Computed values

compound & symmetry & functional & remark & result & expt. \\
\hline
cubic distrontium germanide (Sr$_{2}$Ge) & Fm$\bar{3}$m & hybrid DFT (HSE06) & - & calculated direct band gap 0.77 eV; crystallographic density D$_{x}$ 3.66 g/cm3; energy relative to competing phases 10 meV atom⁻¹ & - \\
Zn3TeS2 & Cc & hybrid DFT (HSE06) & - & calculated direct band gap 2.58 eV & - \\
Na2PbO3 & C2/c & hybrid DFT (HSE06) & - & calculated direct band gap 2.13 eV; calculated electronic band gap E$_{g}$ with SOC included 1.90 eV; crystallographic density D$_{x}$ 6.55 g/cm3; energy relative to competing phases 46 meV atom⁻¹ & - \\
orthorhombic strontium lutetium oxide (SrLu$_{2}$O$_{4}$) & Cmcm & PBE0 & - & calculated direct band gap 5.59 eV; calculated electronic band gap E$_{g}$ with SOC included 5.45 eV; crystallographic density D$_{x}$ 8.39 g/cm3; energy relative to competing phases 33 meV atom⁻¹ & - \\
monoclinic Ba$_{2}$GeP$_{2}$ & P2$_{1}$/c & hybrid DFT (HSE06) & - & calculated direct band gap 1.18 eV & - \\
cubic magnesium chromium selenide (MgCr$_{2}$Se$_{4}$) & Fd$\bar{3}$m & hybrid DFT (HSE06) & - & calculated direct band gap 2.11 eV; calculated electronic band gap E$_{g}$ with SOC included 1.42 eV & - \\
chalcopyrite-type BeSiP$_{2}$ & - & hybrid DFT (HSE06) & - & calculated direct band gap 1.85 eV & - \\
monoclinic europium tin iodide (EuSnI$_{4}$) & P2/c & hybrid DFT (HSE06) & - & calculated direct band gap 2.69 eV & - \\
orthorhombic ZnAlAsSe & Pmn2$_{1}$ & hybrid DFT (HSE06) & - & calculated direct band gap 2.42 eV; crystallographic density D$_{x}$ 4.44 g/cm3; energy relative to competing phases 5 meV atom⁻¹ & - \\
SnWO4 & Pna21 & DFT (r2SCAN) & - & calculated direct band gap 1.58 eV & SnWO4 (β, P213): optical gap 2.91 eV (powder, microcubes) \\
Ho2Ti2O7 & Fd-3m & hybrid DFT (HSE06) & 4f levels left out & calculated direct band gap 4.49 eV & - \\
monoclinic CuGaSeS & Cc & hybrid DFT (HSE06) & - & calculated direct band gap 1.73 eV & CuGaSeS (I-42d): band gap 2.08 eV (experimental value quoted from Samanta) \\
orthorhombic calcium chromium oxide (Ca$_{3}$Cr$_{2}$O$_{7}$) & Cmc2$_{1}$ & r²SCAN+U & - & calculated direct band gap 0.78 eV & - \\
tetragonal silver indium gallium telluride (Ag$_{2}$InGaTe$_{4}$) & I$\bar{4}$ & HSEsol & - & calculated direct band gap 1.10 eV; calculated electronic band gap E$_{g}$ with SOC included 0.86 eV; crystallographic density D$_{x}$ 6.05 g/cm3; energy relative to competing phases 1 meV atom⁻¹ & AgGa0.5In0.5Te2 (alloy, I-42d): band gap 1.12 eV (film, 295 K, optical absorption edge), band gap 1.14 eV (film, optical absorption) \\
monoclinic Cd$_{2}$Sn$_{2}$Sb$_{3}$P & C2 & hybrid DFT (HSE06) & - & calculated direct band gap 0.35 eV; calculated electronic band gap E$_{g}$ with SOC included 0.21 eV & - \\
monoclinic Bi$_{4}$TeS$_{5}$ & C2/m & hybrid DFT (HSE06) & - & calculated direct band gap 1.02 eV & - \\
tetragonal magnesium zinc telluride (MgZnTe$_{2}$) & P$\bar{4}$m2 & hybrid DFT (HSE06) & - & calculated direct band gap 2.47 eV; crystallographic density D$_{x}$ 4.57 g/cm3; energy relative to competing phases 16 meV atom⁻¹ & - \\
tetragonal sodium aluminum tin sulfide (NaAlSnS$_{4}$) & I$\bar{4}$ & hybrid DFT (HSE06) & - & calculated direct band gap 3.88 eV; crystallographic density D$_{x}$ 2.67 g/cm3; energy relative to competing phases 12 meV atom⁻¹ & - \\
LiSnCl3 & R3c & hybrid DFT (HSE06) & - & calculated direct band gap 4.74 eV & - \\
Nd(HCO2)(SO4)·H2O & P41 & hybrid DFT (HSE06) & 4f levels left out & calculated direct band gap 6.60 eV; calculated electronic band gap E$_{g}$ with SOC included 6.56 eV & - \\
rhombohedral lead cadmium selenide (Pb$_{3}$CdSe$_{4}$) & R$\bar{3}$m & hybrid DFT (HSE06) & - & calculated direct band gap 0.90 eV & - \\
Ce2SeF4 & R-3m & r²SCAN+D4 & - & calculated direct band gap 0.94 eV & - \\
monoclinic magnesium dititanate (MgTi$_{2}$O$_{5}$) & C2/c & hybrid DFT (HSE06) & - & calculated direct band gap 4.50 eV & MgTi2O5 (pseudobrookite, Cmcm): band gap 3.4 eV \\
Sr5Mo2N7 & P-1 & DFT (r2SCAN) & - & calculated direct band gap 1.42 eV & - \\
tetragonal YIn(PO$_{4}$)$_{2}$ & I$\bar{4}$m2 & DFT (r2SCAN) & - & calculated direct band gap 4.14 eV & - \\
Ga2Se5 & C2/c & HSE06+D3 & - & calculated direct band gap 2.19 eV; calculated electronic band gap E$_{g}$ with SOC included 2.15 eV; crystallographic density D$_{x}$ 5.34 g/cm3; energy relative to competing phases 22 meV atom⁻¹ & - \\
orthorhombic TaSbO$_{4}$ & Pnna & hybrid DFT (HSE06) & - & calculated direct band gap 4.16 eV; crystallographic density D$_{x}$ 7.41 g/cm3; energy relative to competing phases -25 meV atom⁻¹ & TaSbO4 (stibiotantalite, Pna21): density 7.46 g/cm³; TaSbO4 (Pna21): band gap 3.7 eV (powder, diffuse reflectance) \\
tetragonal copper beryllium gallium telluride (CuBe$_{2}$GaTe$_{4}$) & I$\bar{4}$2m & hybrid DFT (HSE06) & - & calculated direct band gap 2.33 eV & - \\
InAlN2 & Pmc21 & r²SCAN+rVV10 & - & calculated direct band gap 1.77 eV & Al0.5In0.5N (alloy, wurtzite, P63mc): optical gap 2.56 eV (film, sputtered on sapphire, degenerate n-type 10^20-10^21 cm-3, Burstein-Moss shifted) \\
monoclinic lead copper oxide (PbCu$_{2}$O$_{2}$) & C2/c & hybrid DFT (HSE06) & - & calculated direct band gap 1.67 eV & band gap 1.7 eV (powder, optical measurement) \\
rhombohedral thorium neptunium nitride (Th$_{3}$NpN$_{6}$) & R$\bar{3}$ & DFT (r2SCAN) & - & calculated direct band gap 1.87 eV & - \\
monoclinic RhSbAs & P2$_{1}$/c & hybrid DFT (HSE06) & - & calculated direct band gap 0.74 eV & band gap 0.4 eV (ceramic, 300 to 500 K, thermal gap, approximate, resistivity vs temperature) \\